hexagonal Cu2SnZr (No. 194) by LDA -> atomic volume 16 Å³/atom
hexagonal BiCl3 (No. 194) by r2SCAN+rVV10 -> atomic volume 32 Å³/atom; vs measured: BiCl3 (Pna21): volume 27.58 Å³/atom (diffraction)
rhombohedral Li2Mo2N4Zn (No. 166) by r2SCAN -> atomic volume 9 Å³/atom
trigonal NaS3Zr2 (No. 164) by r2SCAN -> atomic volume 19 Å³/atom
cubic Cs2F6InRb (No. 225) by r2SCAN -> atomic volume 21 Å³/atom
tetragonal LaNaO2 (No. 141) by r2SCAN -> atomic volume 16 Å³/atom
tetragonal Ag2Sc2Tc (No. 139) by PBEsol -> atomic volume 17 Å³/atom
monoclinic CuPdRbTe5 (No. 11) by r2SCAN -> atomic volume 33 Å³/atom
rhombohedral CdRbScTe3 (No. 160) by r2SCAN -> atomic volume 35 Å³/atom
tetragonal DyGa2Pt2 (No. 129) by r2SCAN -> atomic volume 18 Å³/atom
tetragonal CaPd2Zn2 (No. 139) by r2SCAN -> atomic volume 19 Å³/atom
BaB2C5 (C2) by PBEsol -> atomic volume 13 Å³/atom